| Crystal | Space group | System | experiment | Functional | Remark | Highest optical phonon frequency at Γ [cm^-1] |
|---|---|---|---|---|---|---|
| CrV3Zr4Ge4 | C2/m, no. 12 | at 15 GPa | - | PET-OMAD-S (machine-learned potential) | without LO-TO splitting | 343 |
| Cu4Pd | I4/m, no. 87 | +0.75% uniaxial strain along [001] | - | MEAM (force field) | without LO-TO splitting | 210 |
| CoZn2MnSe4 | P-42m, no. 111 | +0.75% uniaxial strain along [001] | - | HSE06 | without LO-TO splitting | 259 |
| AlPtFeMn | F-43m, no. 216 | - | - | MACE-MPA-0 (machine-learned potential) | without LO-TO splitting | 303 |
| copper zinc tin sulfide (Cu2ZnSnS4) | I-4, no. 82 | +2.4% biaxial strain in the (001) plane | unstrained Cu2ZnSnS4 (I-4): highest zone-centre phonon 352 cm⁻¹ (single crystal, polarised Raman scattering) | r²SCAN | without LO-TO splitting | 333 |
| AsSeCl | P3m1, no. 156 | at 1 GPa | - | LDA | without LO-TO splitting | 284 |
| PbZnF6 | R-3, no. 148 | +3% uniaxial strain along [1-100] | - | r²SCAN | without LO-TO splitting | 546 |
| Ga6ZnSiN8 | P-42m, no. 111 | - | - | r²SCAN | without LO-TO splitting | 816 |